First-principles data

With PBEsol, we obtain for Ba2SrPbTeS3 in Pm a volume of 31.3 Å3/atom.

With HSE06, we obtain for Li4CuNF2 in Immm a lowest zone-center optical phonon frequency (negative if imaginary) of -160.4 cm-1.

Calculations on ilmenite-type LiAsO3 with HSE06 yield a calculated VBM–CBM gap of 5.92 eV.

With HSE03, we obtain for TaSiP in P4/nmm (remark: without LO-TO splitting) a highest phonon wavenumber at q = 0 (without LO–TO splitting) of 470 cm-1.

Calculations on Ge2Si in P-62m with HSE06 (remark: doubtful: it includes the strain energy of another functional's geometry) yield a ΔH_f of 0.54 eV atom⁻¹.

With r2SCAN, we obtain for CaMgY4O8 in Amm2 (remark: doubtful: the cell and its end members may not have kept one structure) a ΔH_mix relative to CaY2O4 (Cmcm) and MgY2O4 (Cmcm) of 3.251 meV atom⁻¹.

With MS2, we obtain for Ni2Cu2Ge in P-3m1 (cell parameters taken from Ni2Zn2Ge) a D(E) averaged from about 0.2 eV below to about 0.2 eV above E_F of 0.576 states/eV per atom.

Calculations on ScNiRhSi2 in I-4m2 with rSCAN yield a volume of 14.5 Å3/atom.

Calculations on delafossite ScCuO2 in R-3m (+1.5% biaxial strain in the (11-20) plane) with r2SCAN0 yield a calculated VBM–CBM gap of 4.58 eV. As measured, unstrained ScCuO2 (3-layer polytype, R-3m) has an optical gap of 3.88 eV (powder, UV-vis absorption spectra).

With PBEsol, we obtain for PdRuF6 in R-3 (+1% isotropic strain within the (0001) plane) a volume of 13.0 Å3/atom.

Calculations on MgGaAlSeS2Te in P1 with HSE12 yield a calculated VBM–CBM gap of 3.28 eV.

With r2SCAN, we obtain for Y2AlN3 in Immm a lowest zone-center optical phonon frequency (negative if imaginary) of -297.5 cm-1, an ε_∞ (isotropic average) of 7.707 and a polarization-averaged long-wavelength refractive index of 2.776.